Computed values

Calculations on MgZr2N (R3m) with PBEsol yield a mean atomic volume of 17.7 Å³ per atom. With MACE-MPA-0 (machine-learned potential), we obtain for delafossite LaCuO2 (R-3m) (uniaxial [11-20] strain of +3%) (remark: without LO-TO splitting) a top zone-centre optical mode of 621 cm⁻¹. When unstrained LaCuO2 (3-layer polytype, R-3m) is measured, the highest zone-centre phonon is 652 cm⁻¹ (powder, Raman). With LDA, we obtain for ordered Mg0.75Zn0.25O (R-3m) a directional harmonic mean hole mass ⟨1/mh*⟩⁻¹ of 1.157 mₑ. Calculations on OsHBr6 (C2/m) with HSE06+D3(BJ) yield a net magnetic moment μ of 0.00 μ_B/atom. Calculations on Ru3Ga (I4/mmm) with PBEsol yield a lowest Γ-point phonon frequency excluding acoustic modes (imaginary reported as negative) of 115.4 cm⁻¹. With r2SCAN, we obtain for Hf4C2AsTe (P-6m2) an ab-plane electron-phonon resistivity at 300 K of 23.91 uOhm cm, a ρc (phonon-limited, 300 K) of 90.68 uOhm cm, an electron-phonon coupling strength λ of 0.385 and an electron mean free path at 300 K of 7.300 nm. With HSE06, we obtain for NaGaS2 (I4/mcm) an elastic tensor component C33 of 107.3 GPa, an elastic tensor component C44 of 5.94 GPa, a highest Γ-point phonon frequency of the simulation cell of 393.0 cm⁻¹ and a Poisson's ratio (Voigt–Reuss–Hill average) of 0.308. Calculations on K2CdSiS3Te (Cm) with r2SCAN (remark: without LO-TO splitting) yield a top zone-centre optical mode of 519 cm⁻¹. Calculations on Ca2PtO4 (Cmmm) with r²SCAN+D3(BJ)-ATM yield a static dielectric constant ε0 of 9.4. With rev-vdW-DF2, we obtain for CoNi2Mn (R-3m) (remark: doubtful: it includes the strain energy of another functional's geometry) a formation enthalpy of 0.11 eV atom⁻¹. Calculations on SrAuAl3 (I4mm) with HSE06 yield a calculated Eg of 0.00 eV. With PET-OMAD-S (machine-learned potential), we obtain for Ba2PtZn (Amm2) a formation enthalpy of -0.46 eV atom⁻¹. Calculations on Ta2Si3C4Ge (I-4m2) (ε_biax = -3% in the (110) plane) with HSE06 yield a mean atomic volume of 13.2 Å³ per atom. Calculations on Zr2RuIn (P4/mmm) with r2SCAN (remark: without LO-TO splitting) yield a top zone-centre optical mode of 209 cm⁻¹. Calculations on Li2CdSiSeS2Te (P1) with PET-MAD-S 1.6 (machine-learned potential) yield a formation enthalpy of -0.97 eV atom⁻¹. Calculations on ordered TaGe0.5Si1.5 (P4mm) with HSE06 yield a mean atomic volume of 14.9 Å³ per atom. With PBEsol, we obtain for Ba2MgSb2 (Cmc21) (remark: doubtful) a mean high-frequency relative permittivity of 10.47, a directionally averaged lattice thermal conductivity κL at 300 K of 1.589 W/m-K, a directionally averaged lattice thermal conductivity at 300 K without isotope scattering of 1.598 W/m-K and a zero-frequency electronic refractive index (directional average) of 3.236. Calculations on Ru2Co (P-62m) with PBEsol yield an ab-plane electron-phonon resistivity at 300 K of 31.37 uOhm cm, a ρc (phonon-limited, 300 K) of 17.80 uOhm cm, an electron-phonon coupling strength λ of 0.568 and an electron mean free path at 300 K of 3.787 nm. With PBEsol, we obtain for Zr3MoAu2 (P4/mmm) an intrinsic resistivity at 300 K of 56.0 uOhm cm. With LDA, we obtain for SrPdO3 (C2/m) (ε_biax = -1% in the (010) plane) a mean atomic volume of 12.7 Å³ per atom. Calculations on Cr2MoFe (R-3m) with PBEsol yield a unit-cell parameter a of 4.109 Å, a cell parameter along the c axis of 9.975 Å, a ρ_calc of 8.735 g cm⁻³ and an avg. NN distance rNN of 2.488 Å. With HSE06, we obtain for CaYAgIn (F-43m) (remark: doubtful: it includes the strain energy of another functional's geometry) a formation enthalpy of -0.45 eV atom⁻¹. With DD-RSH-CAM, we obtain for RbNaTeCl6 (P312) (uniaxial [1-100] strain of -3.6%) a calculated Eg of 5.46 eV. With SCAN, we obtain for Sr2ZnAgP2 (P-6m2) (remark: doubtful: it includes the strain energy of another functional's geometry) a formation enthalpy of -0.78 eV atom⁻¹. Calculations on 2H-barium nickelate (ε_biax = +3% in the (0001) plane) with mBJ yield a calculated minimum direct band gap of 2.687 eV. Calculations on Ga3AlAsSb3 (Pmm2) (-2.4% biaxial strain in the (100) plane) with SCAN0 yield a calculated minimum direct band gap of 1.785 eV. With DSH, we obtain for zinc-blende beryllium sulfide (ε_biax = -1.5% in the (110) plane) a calculated Eg of 4.43 eV. As measured, unstrained BeS (F-43m) has a band gap of 5.5 eV. Calculations on Ir2PdGe3 (P4/mmm) with PBEsol yield a formation enthalpy of -0.10 eV atom⁻¹. With PET-OMat-S (machine-learned potential), we obtain for Pb2SnSTe2 (P-3m1) a mean atomic volume of 31.7 Å³ per atom. Calculations on rhombohedral perovskite potassium niobate (ε_biax = -1% in the (11-20) plane) with QSGW yield a calculated Eg of 4.55 eV. Calculations on Sc2ZnAl (Pmma) with MS2 yield a density of states N(E) averaged over approximately EF ± 0.2 eV of 0.618 states/eV per atom. Calculations on Mo (molybdenum) (P6/mmm) with r2SCAN yield a ρ_calc of 9.992 g cm⁻³, an avg. NN distance rNN of 2.539 Å, a unit-cell parameter a of 4.664 Å, a cell parameter along the c axis of 2.539 Å and an average distance from the Mo site to its first coordination shell of 2.857 Å. Experimentally, Mo (bcc, Im-3m) has a density of 10.2 g/cm³ (298 K).